Re3B (Cmcm); r2SCAN+D4; cell volume per atom 12.2 Å³/atom; vs observed: volume 12.21 Å³/atom (diffraction)
Ni12Yb2P7 (P-6, No. 174); r²SCAN; cell volume per atom 12.1 Å³/atom; vs observed: volume 12.36 Å³/atom (diffraction)
cubic perovskite potassium tantalum oxide; HSE; cell volume per atom 12.6 Å³/atom; vs observed: volume 12.69 Å³/atom (298 K, diffraction)
Ru4PrP12 (Im-3, No. 204); HSE; cell volume per atom 15.2 Å³/atom
Ca5B3O9F (Cm, No. 8); r2SCAN0; cell volume per atom 12.4 Å³/atom; vs observed: volume 12.59 Å³/atom (diffraction)
spinel Cr2ZnSe4; r²SCAN; cell volume per atom 20.9 Å³/atom
cadmium metasilicate (CdSiO3) (P2_1/c, No. 14); BEEF-vdW; cell volume per atom 13.3 Å³/atom; vs observed: volume 12.62 Å³/atom (293 K, diffraction)
bixbyite gadolinium(III) oxide; r2SCANh; cell volume per atom 15.7 Å³/atom; vs observed: volume 15.70 Å³/atom (diffraction)
CsCl-type caesium bromide (Pm-3m, No. 221); optB86b-vdW; cell volume per atom 38.7 Å³/atom
AlCl3 (C2/m); PET-MAD (a learned potential that was trained on r2SCAN), at its own relaxed structure and not DFT's; cell volume per atom 23.2 Å³/atom; vs observed: volume 22.09 Å³/atom (diffraction)
Hg6Cs2S7 (P4_2nm, No. 102); MS2; cell volume per atom 27.9 Å³/atom; vs observed: volume 27.62 Å³/atom (215 K, diffraction)
copper(II) aluminate spinel; GGA-PBE; cell volume per atom 9.7 Å³/atom; vs observed: volume 9.33 Å³/atom (diffraction)
copper (Cu) (Fm-3m, No. 225); HSE; cell volume per atom 12.0 Å³/atom; vs observed: volume 11.83 Å³/atom (diffraction)
L12 Pt3Fe (Pm-3m, No. 221); r²SCAN; cell volume per atom 14.7 Å³/atom; vs observed: volume 14.42 Å³/atom (diffraction)
Ni12LaB6 (Cmc2_1, No. 36); vdW-DF-cx; cell volume per atom 10.1 Å³/atom; vs observed: volume 10.37 Å³/atom (diffraction)
ScCl3 (R-3); GGA-PBEsol; cell volume per atom 27.6 Å³/atom; vs observed: volume 26.11 Å³/atom (293 K, diffraction)
chalcostibite CuSbS2 (Pnma); BLYP; cell volume per atom 24.1 Å³/atom; vs observed: volume 20.70 Å³/atom (diffraction)
Cd4As2I3 (Pa-3, No. 205); LDA; cell volume per atom 29.0 Å³/atom; vs observed: volume 30.46 Å³/atom (diffraction)
MoSi2-type Al2Os; OFR2; cell volume per atom 13.7 Å³/atom
potassium monoferrite (KFeO2) (Pbca, No. 61); optB86b-vdW; cell volume per atom 15.2 Å³/atom; vs observed: volume 15.55 Å³/atom (diffraction)
α-bismuth triselenide; MS2; cell volume per atom 29.6 Å³/atom; vs observed: volume 28.38 Å³/atom (diffraction)
AuLaSb2 (P4/nmm, No. 129); AM05; cell volume per atom 25.3 Å³/atom; vs observed: volume 25.66 Å³/atom (diffraction)
cubic Laves phase Fe2Y; revPBE; cell volume per atom 16.6 Å³/atom
A15 vanadium-gallium; LDA; cell volume per atom 12.8 Å³/atom